DFT results

ZrMnFe [Amm2]; r2SCAN; shear modulus G: 76 GPa; tensile modulus: 185 GPa
LaNi₄Al [Cmmm]; r2SCAN; shear modulus G: 58 GPa; tensile modulus: 152 GPa [experimental value: LaNi4Al (alloy, P6/mmm): shear modulus = 54.1 GPa (ultrasound)]
Ba₃Sc₂WO₉ [P3̄m1]; r2SCAN; shear modulus G: 90 GPa; tensile modulus: 223 GPa
Sr₇RhRu₈F₄₈ [P1]; r2SCAN; shear modulus G: 18 GPa; tensile modulus: 44 GPa
ScMnPt₂ [I4/mmm]; r2SCAN; shear modulus G: 44 GPa; tensile modulus: 120 GPa
Ti2WIn [Fm-3m]; r2SCAN; shear modulus G: 52 GPa; tensile modulus: 141 GPa
LiTaO₂ [P6₃/mmc]; r2SCAN; shear modulus G: 94 GPa; tensile modulus: 237 GPa
trigonal GST-147; r2SCAN+rVV10; shear modulus G: 23 GPa; tensile modulus: 56 GPa
Ba₃In₂O₅Cl₂ [I4/mmm]; r2SCAN; shear modulus G: 36 GPa; tensile modulus: 93 GPa
Na2Zn(PO4)(OH) [P21/c]; r2SCAN; shear modulus G: 25 GPa; tensile modulus: 65 GPa
Sc₄AgIn₃ [Im3̄m]; r2SCAN; shear modulus G: 28 GPa; tensile modulus: 75 GPa
Fe₂Co₅Ge [Pbam]; r2SCAN; shear modulus G: 71 GPa; tensile modulus: 188 GPa